First-principles data

| Crystal | Symmetry | System | observed | Functional | Remark | Result |
|---|---|---|---|---|---|---|
| ordered CsCl0.5Br0.5 (10-10) | R-3m, no. 166 | 4.4 Å thin film | - | HSE06@PBE | - | computed bandgap 4.43 eV |
| CeAl3 | - | (111)-oriented film, ca. 10 Å thick | - | DFT (LDA) | - | workfunction 3.59 eV |
| ZrSnS4 | Imma, no. 74 | H(i)^0 center, 24-atom supercell, elemental reference states | - | BLYP | doubtful: it includes the strain energy of another functional's geometry | formation energy 0.14 eV |
| CoNi3Si8 | Cmmm | neutral Ni vacancy (site 2 of 2), 24-atom cell | - | DFT-r2SCAN | - | DOS near EF (about ±0.4 eV) 0.217 states/eV per atom |
| GdScO3 | Pnma, no. 62 | - | - | DFT-PBEsol | - | net magnetization 1.40 μB per atom |
| NiSi | Pmmn, no. 59 | - | a = 3.021 Å (synchrotron powder XRD, on the paper's own axes); NiSi (Pnma): density = 5.92 g/cm³ | DFT-PBEsol | - | a 2.945 angstrom; unit cell dimension b 3.281 angstrom; cell parameter along the c axis 4.678 angstrom; density 6.376 g/cm3; mean distance to the closest neighbouring atom 2.334 angstrom; shortest interatomic contact 2.334 angstrom |
| ordered In0.5Al0.5Sb0.5As0.5 | P3m1, no. 156 | - | - | DFT-PBE | - | volume 29.8 Å^3/atom |
| CaCo2P2 (100) | I4/mmm, no. 139 | 5.8 Å thin film | - | revPBE | doubtful: it includes the strain energy of another functional's geometry | γ_surf 1.39 J/m² |
| In (111) | Im-3m, no. 229 | 6.6 Å thin film | In (I4/mmm): work function = 4.2 eV (clean surface in vacuum) | DFT-PBEsol | - | workfunction 3.91 eV |
| BN | - | sheet | - | DFT-r2SCAN | - | E_vac − E_CBM 0.81 eV |
| Nb2Mo2Se3S3 | Pm | - | - | WC | - | DOS near EF (about ±0.4 eV) 0.417 states/eV per atom |
| In4TeSe2S | Pm | - | - | PBEsol+D3(BJ) | - | formation energy per atom -0.43 eV/atom |
| β-ZrSi (001) | Cmcm, no. 63 | 9.4 Å thin film | - | DFT-PBE | - | DOS near EF (about ±0.2 eV) 0.327 states/eV per atom |
| GaSb | - | (110)-oriented film, ca. 13 Å thick | - | HSE06@PBE | - | E_vac − E_CBM 3.88 eV |
| InLiO | - | (110)-oriented film, about 9 Å thick, orientation given in the ordered crystal's axes, with thallium in place of the outermost indium | - | WC | - | computed bandgap 0.00 eV |
| KLuF4 | R-3m | - | - | DFT-PBE | - | computed direct band gap 6.551 eV |
| PdIrCo3 | P2/m, no. 10 | - | - | RPBE | - | computed bandgap 0.00 eV |
| scheelite LaNbO4 | - | - | LaNbO4 (monoclinic fergusonite, C2/c): band gap = 4.35 eV (powder, UV-vis diffuse reflectance) | PBE0@PBE | - | computed bandgap 6.89 eV |
| zincblende AlAs | - | - | band gap = 2.1 eV (zinc blende, photoresponse of surface barrier contact) | PBE0@PBE | - | computed bandgap 2.78 eV |
| Ag5PdSn2 | Pmm2, no. 25 | - | - | DFT-PBEsol | - | a 4.695 angstrom; unit cell dimension b 5.797 angstrom; cell parameter along the c axis 5.187 angstrom; density 10.39 g/cm3; mean distance to the closest neighbouring atom 2.848 angstrom; mean Pd–neighbor distance (12 nearest neighbors) 2.915 angstrom |
| GeSi3O8 | Cmmm | (010) surface, 9.1 Å film | - | HSE06@PBE | - | ionization potential (IP) 8.93 eV |
| PtPd2NiSi4 | P4mm, no. 99 | Sb(Si) center (next to 4 Ni, 1 Pd, 1 Pt and 4 Si), doped with 25% antimony and biaxially strained by -2.4% in the (001) plane | - | DFT-PBEsol | - | a 3.232 angstrom; cell parameter along the c axis 10.84 angstrom; mean dopant-site bond length (CN = 10) 2.813 angstrom; relative change in mean atomic volume 8.232 % |
| CrBr3 | R-3 | sheet, 2 layers | - | DFT (LDA) | - | largest on-site spin moment 3.229 μ_B |
| MgZnO2 | R-3m | (10-10) surface, 4.3 Å film | - | PBE+D3(BJ) | - | ionization potential (IP) 4.01 eV |
| skippenite (Bi2Se2Te) | R-3m | - | volume = 29.43 Å³/atom (diffraction) | PBE+D3(BJ) | - | volume 29.8 Å^3/atom |
| TiTaNb2N4 | P3m1, no. 156 | V(Ti)^0 center, 32-atom simulation cell, +1.5% equibiaxial strain parallel to (0001) | - | DFT-PBE | doubtful: the average over energy may be far from the value at the Fermi level itself, and can even change the other way | DOS near EF (about ±0.4 eV) 0.279 states/eV per atom |
| Hf4TaS6Te4 | P-3m1, no. 164 | S(i)^0 center, 45-atom simulation cell | - | rVV10 | - | DOS near EF (about ±0.4 eV) 0.439 states/eV per atom |
| In2CS (11-20) | P3m1, no. 156 | 7.6 Å thin film | - | DFT-PBEsol | - | mean distance to the closest neighbouring atom 2.232 angstrom; slab thickness between the outermost nuclei 6.040 angstrom; shortest interatomic contact 2.090 angstrom |
| Na3CoO3 | I-43m, no. 217 | Sn(Co) center, site fraction 1/4 | - | DFT-PBE | - | total spin magnetic moment of the cell 13 μ_B; largest on-site spin moment 2.682 μ_B |
| ordered Ba0.5Sr0.5Cl2 (101) | P4/mmm, no. 123 | 16.3 Å thin film | - | HSE06@PBE | - | computed direct band gap 6.523 eV |
| Rh3Cu2Pd | P-62m, no. 189 | - | - | DFT-PBE | - | net magnetization 0.28 μB per atom |
| β-PbF2 (111) | - | 3.4 Å thin film | - | DFT-PBEsol | - | E_vac − E_CBM 3.20 eV |